DFT results

Calculations on Fe₂LiNaF₆ (#38) (uniaxial [001] strain of -1%) with PBEsol yield a largest spin moment on one atom of 3.418 μB, an energy relative to the unstrained cell of 0.249 meV/atom and a uniaxial stress, positive in tension of -0.772 GPa.
With PBE, we obtain for Mn₂CaSb₂ (#164) a largest spin moment on one atom of 3.832 μB. In the lab, it shows an ordered moment of 2.8 μB (trigonal CaAl2Si2-type, for Mn, neutron diffraction).
Calculations on AlFeBi₂O₆ (#146) with PW91 yield a largest spin moment on one atom of 3.888 μB.
With PBE+U, we obtain for Al₂VP₃O₁₂ (#5) a largest spin moment on one atom of 1.880 μB.
With LAK, we obtain for ZnMnS₂ (#8) (+1.5% biaxial strain parallel to (001)) a largest spin moment on one atom of 4.287 μB.
With WC, we obtain for rhombohedral NiF3 (R-3c) a largest spin moment on one atom of 0.805 μB.
With HSE06, we obtain for CdCl2-type NiCl₂ a largest spin moment on one atom of 1.633 μB. Experimentally, NiCl2 (R-3m) has an ordered moment of 2.11 μB (for Ni).
Calculations on KFeTi2F11 (C2/m) with r2SCAN yield a largest spin moment on one atom of 3.780 μB.